Crystal	Symmetry	Method	Calculated band gap [eV]	experiment
InTe (indium monotelluride)	P6_3/mmc	HSE06	1.01	InTe (P63/mmc): band gap 1.8 eV (film, 2 layers, scanning tunnelling spectroscopy)